DFT results

Compound  Symmetry  System  Method  Remark  Result  lab value
rhombohedral YScIn₂N₄  R3̄m, no. 166  -  PBEsol  -  B0 183 GPa  -
tetragonal CsLiTa₂O₆  P4/mmm, no. 123  constrained to the RbLiTa₂O₆ lattice  HSE06@PBE  -  calculated Eg 3.69 eV  -
monoclinic W₂MoReTe₈  Pm, no. 6  -0.8% equibiaxial strain in (001)  PBE+D3(BJ)  -  volume 24.5 A^3/atom  -
tetragonal copper(II) chloride (CuCl₂)  P4/mmm, no. 123  -  PBEsol+D3(BJ)  -  volume 23.3 A^3/atom  CuCl2 (C2/m): volume 21.92 Å³/atom (diffraction)
monoclinic W₂MoReS₈  Pm, no. 6  -  PBE+D3(BJ)  -  volume 17.6 A^3/atom  -
rhombohedral MgNi₄S₆  R3̄, no. 148  -  PET-OMat-S (machine-learned potential)  -  B0 105 GPa  -
cubic tin monophosphide  -  -  SCAN  -  volume 21.4 A^3/atom  -
trigonal KNaSn₇  P3m1, no. 156  -  PET-OMat-S (machine-learned potential)  -  B0 30 GPa  -
orthorhombic CuSn₄  Ccce, no. 68  -3% equibiaxial strain in (010)  PBEsol  doubtful: the k-mesh, or the interpolation on it, may be too coarse  volume 22.5 A^3/atom  -
trigonal beryllium chloride (BeCl₂)  P3̄m1, no. 164  -0.8% [11̄00] uniaxial strain  GW (G0W0@PBE)  -  calculated direct gap Eg,dir 8.534 eV  -
hexagonal PdNi  P6̄m2, no. 187  +0.75% equibiaxial strain in (101̄0)  AM05  -  calculated Eg 0.00 eV  -
monoclinic PtCu₂Al  C2/m, no. 12  -  PBE  -  DOS near EF (about ±0.2 eV) 0.304 states/eV per atom; ⟨vF⟩ 8.307 10⁵ m/s  -
cubic Al₃GaP₄  P4̄3m, no. 215  +1.6% (111) biaxial strain, out-of-plane dimension fixed  GW (G0W0@PBEsol)  -  calculated Eg 2.16 eV  -
orthorhombic HfTiSi₄  Amm2, no. 38  -  r2SCAN+rVV10  doubtful: it includes the strain energy of another functional's geometry  ΔHf -0.57 eV/atom  -
wurtzite mercury sulfide  -  -1.2% [112̄0] uniaxial strain  PBE  -  average strain perpendicular to the loading direction 0.426 %  -
YBi2  Cmcm  -  LDA  doubtful  DOS near EF (about ±0.2 eV) 0.515 states/eV per atom  -